- WZ InP, +4.5% strain along the [0001] axis, no transverse cell relaxation: GGA-PBE strain energy Es 18.03 meV/atom, stress along the uniaxial loading direction (positive for tension) 4.838 GPa
- VLiCs2O4 in Cmc21: r²SCAN net spin moment 0.0 Bohr magnetons per atom
- Re3WSe5Te3 in P3m1: optB88-vdW average DOS within approximately ±0.4 eV of the Fermi level 0.665 states/eV per atom, spin polarisation of the electronic states near the Fermi level 12.36 %, maximum local spin moment 0.442 μB
- FeMnBi2O6 in P4/mmm: CHGNet 0.3.0 (machine-learned potential) (remark: without LO-TO splitting) highest Γ-point phonon frequency 581 cm^-1
- CoNi3Si4 in Pm, at 8 GPa: rVV10 calculated band gap 0.0 eV
- ZrHfCaBaO6 in I-4, -1% (100) biaxial strain: MACE-MPA-0 (machine-learned potential) strain energy Es 2.850 meV/atom, mean in-plane stress σ∥ (positive = tensile) -3.258 GPa
- 1T-HfSe2 in P-3m1: HSE calculated band gap 1.2 eV [experiment: band gap 1.13 eV]
- paraelectric NbLiO3: GGA-PBE calculated band gap 2.5 eV [experiment: NbLiO3 (ferroelectric, congruent, R3c): optical gap 3.94 eV (UV-VIS absorption)]
- VHf3Se8, two-dimensional structure, biaxially strained in plane by +0.8%: revPBE (remark: doubtful: the average over energy may be far from the value at the Fermi level itself, and can even change the other way) average DOS within approximately ±0.2 eV of the Fermi level 0.485 states/eV per atom
- ZnCdSSe in P3m1: Stillinger-Weber (force field) modulus of rigidity (Hill average) 35.10 GPa, Hill Young's modulus EH 90.00 GPa, C11 115.8 GPa, C12 48.40 GPa, C13 41.56 GPa, C33 125.1 GPa
- AgNa3S2 in Ibam, +1% (001) biaxial strain: GGA-PBEsol min. optical phonon freq. at Γ (imag. as negative) 21.87 cm^-1, mean electronic dielectric constant ε∞ 4.176, long-wavelength index of refraction (isotropic average) 2.043
- Al6Cu4CoIr in P2/m, at 8 GPa: GGA-PBE average DOS within approximately ±0.4 eV of the Fermi level 0.337 states/eV per atom
- Au3NaS2 in Fd-3m: PW91 calculated band gap 0.3 eV
- Al2AsSb in P-4m2, -2% strain applied along the [100] axis: GGA-PBEsol calculated lowest direct bandgap 0.539 eV
- Cd5SeTe4 in I4/mmm: r²SCAN mass density 7.004 g/cm3, mean NN distance 2.932 Å, lattice parameter a 4.247 Å, c-axis length 30.27 Å, ⟨d⟩ from the Cd site to its 6 NNs 3.012 Å
- defect chalcopyrite CdAl2Te4 in I-4, +2% uniaxial strain along [100]: PBE0@PBE calculated band gap 2.9 eV